DFT results

At the DFT (PBEsol) level, antiperovskite Co3InN shows a net magnetic moment μ of 0.5 μB per atom. At the DFT (PBE) level, LuYAl2O6 [R32] (remark: doubtful: it includes the strain energy of another functional's geometry) shows a formation energy of -3.2 eV/atom. According to DFT (PBE), monoclinic tungstia [P2_1/c] (-0.8% uniaxial strain along [001]) (remark: doubtful: the cells may differ in a second way, such as a distortion that only some of them made, so their differences needn't come from the stated change) has an electron effective mass of 0.45 mₑ. In the lab, unstrained WO3 (P21/c) shows an electron mass of 0.9 m_e (298 K, approximate value). According to DFT (r2SCAN), Li2VNbO6 [R-3] has a theoretical bandgap of 1.6 eV. According to DFT (PBE), HfW2TiO8 [Cmmm] (-0.5% uniaxial strain along [001]) has a volume of 12 Å³/atom. At the PET-OMat-S (machine-learned potential) level, Ga3N2P [P3m1] shows a volume of 14 Å³/atom. According to DFT (r2SCAN), Zn2HfZrO6 [P4/mmm] has a formation energy of -2.1 eV/atom. At the r²SCAN+D3(BJ) level, InSb3SeTe5 [Cm] (remark: doubtful) shows a density of states within about 0.2 eV of the Fermi energy of 0.160 states/eV per atom. At the PET-MAD-S 1.6 (machine-learned potential) level, Sc2YN3 [I4/mmm] shows a single-crystal elastic constant C44 of 144.7 GPa, a Poisson's ratio νH in the Hill approximation of 0.168, a longitudinal wave speed cL in a polycrystal of 8.572 km s⁻¹, an isotropic aggregate VS of 5.417 km s⁻¹ and a Debye temperature ΘD from the average sound velocity of 763.8 K. According to AM05, a free-standing 2D crystal of Pt3Se4Te2 has a density of states within about 0.2 eV of the Fermi energy of 0.256 states/eV per atom. At the GFN1-xTB (tight binding) level, Sn2GeSi [Pmm2] (+1% biaxial strain in the (001) plane) shows a volume of 28 Å³/atom. According to HSE06@PBE, Y2HfGeO7 [Cm] (+1.6% uniaxial strain along [010]) has a theoretical bandgap of 6.0 eV. At the MACE-MPA-0+D3(BJ) (machine-learned potential) level, InGa3TeSe3 [P3m1] (+3.6% shear strain between [1-100] and [11-20]) shows a ΔE vs. the undeformed cell of 2.647 meV per atom and a τ of 0.873 GPa. At the DFT (PBE) level, Mg3Hg3Zn2S8 [C2/m] shows an electron effective mass of 0.24 mₑ. At the PBE+D3(BJ) level, ZrSSe [P3m1] shows a bulk modulus B0 of 37 GPa. At the DFT (r2SCAN) level, wurtzite boron nitride (+3% biaxial strain in the (0001) plane) shows a min. optical phonon freq. at Γ (imag. as negative) of 482.9 cm-1 and a ⟨ε∞⟩ of 4.516. Experimentally, unstrained BN (phase not stated) has an electronic permittivity of 4.5 (optical dielectric constant). According to DFT (PBEsol), CoPdNi2 [Pmm2] (+2.4% biaxial strain in the (010) plane, other dimensions held) has a density of states within about 0.2 eV of the Fermi energy of 1.496 states/eV per atom, a Fermi velocity averaged over the Fermi surface of 2.002 10⁵ m/s, a spin polarization ratio near the Fermi energy of -79.10 %, a largest local magnetic moment (spin contribution) of 1.856 Bohr magnetons and a half-trace of the in-plane stress tensor (compression negative) of 10.09 GPa. According to DFT (PBE), MoGa4 [Immm] (on the lattice of CrGa4) has a density of states within about 0.2 eV of the Fermi energy of 0.549 states/eV per atom, a spin polarization ratio near the Fermi energy of -1.20 % and a largest local magnetic moment (spin contribution) of 0.499 Bohr magnetons. According to rSCAN, Pd4Se [P-42_1c] (+0.5% uniaxial strain along [001]) has a density of states within about 0.2 eV of the Fermi energy of 0.463 states/eV per atom. According to SevenNet-0 (machine-learned potential), Mg10ZnPb [P-62m] (+0.75% biaxial strain in the (0001) plane) has a volume of 23 Å³/atom. According to DFT (PBEsol), YVAs2 [P4/mmm] (+1.5% biaxial strain in the (001) plane) has a net magnetic moment μ of 0.0 μB per atom. According to DFT (PBE), PbTiO3 (lead(II) titanate) [Pm-3m] (on the lattice of PbZrO3) has a Poisson's ratio νH in the Hill approximation of 0.233, a longitudinal wave speed cL in a polycrystal of 4.561 km s⁻¹, an isotropic aggregate VS of 2.692 km s⁻¹ and a Debye temperature ΘD from the average sound velocity of 362.6 K. Measurements on unstrained PbTiO3 (perovskite, P4mm) find a Poisson's ratio of 0.2 (ceramic, approximate). Measurements on unstrained PbTiO3 (P4mm) find a Debye temperature of 337 K (polycrystal, calorimetric, specific heat). At the DFT (PBEsol) level, Mg2ZnO3 [Immm] (+4.5% biaxial strain in the (001) plane, other dimensions held) shows an average nearest-neighbor distance of 2.159 Å, a minimum first-shell coordination distance d_min of Zn of 2.182 Å and a d_max from Zn to its first coordination shell of 2.210 Å. At the PBE+U level, Eu2Fe2CoGe5 [Ibam] shows a volume of 18 Å³/atom. According to DFT (LDA), SnSi3C4 [P-43m] (+1.6% uniaxial strain along [111]) has an electron effective mass of 0.55 mₑ. At the HSE06@PBE level, 18H-carborundum shows a theoretical bandgap of 2.9 eV. In experiments on SiC (6H, P63mc), the band gap is 3.0 eV (300 K). According to DFT (PBE), CaAgCoAs2 [I-4m2] (-1% biaxial strain in the (001) plane) has a volume of 19 Å³/atom. At the DFT (PBEsol) level, LaCeH6 [R-3m] (-2.4% biaxial strain in the (11-20) plane) shows a net magnetic moment μ of 0.1 μB per atom. At the PBEsol+U level, ScBi2FeO6 [R3] (+2% biaxial strain in the (0001) plane) shows a volume of 13 Å³/atom. According to DFT (PBE), ZnRh2O4 (zinc rhodate) [Fd-3m] (+2% biaxial strain in the (001) plane) has a volume of 12 Å³/atom. In experiments on unstrained ZnRh2O4 (Fd-3m), the volume is 11.12 Å³/atom (diffraction). At the DFT (PBE) level, NiAu [R-3m] shows a unit cell dimension a of 2.810 Å, a c of 12.87 Å, a mass per unit volume of 14.48 g/cc, an average nearest-neighbor distance of 2.689 Å, a minimum first-shell coordination distance d_min of Ni of 2.689 Å and a d_max from Ni to its first coordination shell of 2.810 Å. At the DFT (PBEsol) level, ScCu2InO4 [P-3m1] (+2% biaxial strain in the (0001) plane) shows a volume of 13 Å³/atom.